Ag5Al6 [C2/m, No. 12], Cd_Al (next to 2 Ag and 10 Al), substituted fraction x = 1/18 / DFT-r2SCAN / unit cell dimension a: 9.337 Å / lattice constant b: 2.921 Å / lattice parameter c: 13.40 Å / average nearest-neighbor distance at the 12-coordinate dopant site: 2.905 Å / per-atom volume change ΔV/V0: 1.154 %
beta-HgS [F-43m], Pb substituting for Hg, 3.7% Pb / DFT-r2SCAN / unit cell dimension a: 5.952 Å / average nearest-neighbor distance at the 4-coordinate dopant site: 2.776 Å / per-atom volume change ΔV/V0: 1.196 %
NbIr3 [Pm-3m], Pb substituting for Ir, 1 in 24 / DFT-r2SCAN / unit cell dimension a: 3.923 Å / average nearest-neighbor distance at the 12-coordinate dopant site: 2.855 Å / per-atom volume change ΔV/V0: 1.813 %
ScMnFe4 [F-43m, No. 216], Mo_Fe, Mo doping level: 25% / DFT-r2SCAN (remark: doubtful) / unit cell dimension a: 7.012 Å / average nearest-neighbor distance at the 6-coordinate dopant site: 2.474 Å / per-atom volume change ΔV/V0: 2.627 %
MgMn2O8, ultrathin sheet / DFT-r2SCAN / unit cell dimension a: 5.513 Å / thickness d from the bottommost to the topmost atom: 6.570 Å
CoAl7 [P2/m, No. 10], Ge_Al (site 2 of 5), Ge doping level: 7.14% / DFT-r2SCAN / unit cell dimension a: 4.654 Å / lattice constant b: 2.817 Å / lattice parameter c: 9.114 Å / average nearest-neighbor distance at the 12-coordinate dopant site: 2.835 Å / per-atom volume change ΔV/V0: 0.389 %
MnFe3Si4 [R3], Mo substituting for Fe, 1 in 12 / DFT-PBEsol / unit cell dimension a: 6.289 Å / lattice parameter c: 7.701 Å / average nearest-neighbor distance at the 13-coordinate dopant site: 2.594 Å / per-atom volume change ΔV/V0: 2.144 %
Cs2Cd2SnTe4 [C2/m, No. 12] / DFT-HSE06 / unit cell dimension a: 17.41 Å / lattice constant b: 4.712 Å / lattice parameter c: 9.019 Å / crystallographic density Dx: 5.296 g/cm3 / average nearest-neighbor distance: 3.104 Å / conventional unit cell angle β: 108.4 degrees
betaII-Li2MnSiO4 / DFT-r2SCAN / unit cell dimension a: 6.291 Å / lattice constant b: 5.340 Å / lattice parameter c: 4.966 Å; vs expt.: a = 6.31, b = 5.394, c = 5.019 Å (powder, on the paper's own axes)
Rb2In2As2O [C2/m] / DFT-r2SCAN / unit cell dimension a: 13.07 Å / lattice constant b: 4.305 Å / lattice parameter c: 8.070 Å / crystallographic density Dx: 4.834 g/cm3 / average nearest-neighbor distance: 2.544 Å / conventional unit cell angle β: 121.1 degrees
WMoS2Se2 [P3m1, No. 156], Sb_Se (next to 3 W), Sb doping level: 12.5% / r2SCAN+D3(BJ) / unit cell dimension a: 3.239 Å / lattice parameter c: 12.79 Å / average nearest-neighbor distance at the 3-coordinate dopant site: 2.773 Å / per-atom volume change ΔV/V0: 1.294 %
HfNbCuSi2 [C2/m, No. 12] / DFT-r2SCAN / unit cell dimension a: 9.676 Å / lattice constant b: 3.800 Å / lattice parameter c: 9.351 Å
Ti6Ga2P [P-62m, No. 189], Al_Ga, substituted fraction x = 1/6 / DFT-r2SCAN / unit cell dimension a: 6.968 Å / lattice parameter c: 3.411 Å / average nearest-neighbor distance at the 9-coordinate dopant site: 2.727 Å / per-atom volume change ΔV/V0: 0.364 %
Pd8Zn2P [P4/mmm, No. 123], Al_Zn, substituted fraction x = 1/8 / DFT-r2SCAN / unit cell dimension a: 3.880 Å / lattice parameter c: 10.71 Å / average nearest-neighbor distance at the 12-coordinate dopant site: 2.746 Å / per-atom volume change ΔV/V0: -0.019 %
MgCN2 [R-3m, No. 166], Ni_Mg, substituted fraction x = 1/16 / DFT-HSE06 / unit cell dimension a: 3.268 Å / lattice parameter c: 14.08 Å / average nearest-neighbor distance at the 6-coordinate dopant site: 2.162 Å / per-atom volume change ΔV/V0: -0.517 %
Rb3Na2AuSb2 [R-3m] / DFT-r2SCAN / unit cell dimension a: 5.801 Å / lattice parameter c: 28.32 Å / crystallographic density Dx: 4.484 g/cm3 / average nearest-neighbor distance: 3.179 Å / smallest interatomic separation: 2.678 Å